{"formula": "V2O5", "sg": "P21/c", "case": "N substituting for O (site 3 of 3), 5% N", "xc": "r2SCAN0", "remark": "doubtful", "theoretical widest gap near the Fermi level [eV]": 3.460, "experimental value": "undoped V2O5 (orthorhombic alpha-V2O5, Pmmn): optical gap = 2.47 eV (powder, UV-Vis absorption)"}
{"formula": "monoclinic Fr2 I5 Na3", "sg": "C2/m, #12", "xc": "PBE0", "theoretical widest gap near the Fermi level [eV]": 5.013, "theoretical gap between filled and empty levels [eV]": 5.013}
{"formula": "tetragonal Cl1 Eu1 F1", "sg": "P4/nmm, #129", "case": "substitutional bromine impurity at the chlorine site (Br_Cl), 1/8 substitution", "xc": "DFT-PBEsol", "theoretical widest gap near the Fermi level [eV]": 0.547, "theoretical gap between filled and empty levels [eV]": 0.547}
{"formula": "monoclinic Al4 O7 Sr1", "sg": "C2/c, #15", "case": "substitutional potassium impurity at the strontium site (K_Sr), 1/4 substitution", "xc": "r2SCAN+D3(BJ)", "theoretical widest gap near the Fermi level [eV]": 4.366, "theoretical gap between filled and empty levels [eV]": 0.569, "experimental value": "Al4 O7 Sr1 (C2/c): optical gap = 5.11 eV (powder, doped with 15% Dy3+, combustion synthesis, UV absorption)"}
{"formula": "rhombohedral Al2 Ga1 In1 O6", "sg": "R-3, #148", "case": "neutral aluminum self-interstitial (Al_i), 40 atoms per supercell", "xc": "DFT-HSE06", "theoretical widest gap near the Fermi level [eV]": 3.164, "theoretical gap between filled and empty levels [eV]": 0.000}
{"formula": "tetragonal ordered Cd0.5Zn0.5O", "sg": "P-4m2, #115", "case": "neutral vacancy on the oxygen sublattice (V_O) (next to 4 Cd), 32 atoms per supercell", "xc": "B1WC", "theoretical widest gap near the Fermi level [eV]": 1.869, "theoretical gap between filled and empty levels [eV]": 1.869}
{"formula": "CdHg2STe2", "sg": "C2", "xc": "DFT-HSE06", "theoretical widest gap near the Fermi level [eV]": 1.942, "theoretical gap between filled and empty levels [eV]": 1.942}
{"formula": "Bi2O2Se", "sg": "I4/mmm", "case": "Sb substituting for Bi, 1 in 18", "xc": "r2SCAN+rVV10", "theoretical widest gap near the Fermi level [eV]": 1.020, "theoretical gap between filled and empty levels [eV]": 1.020}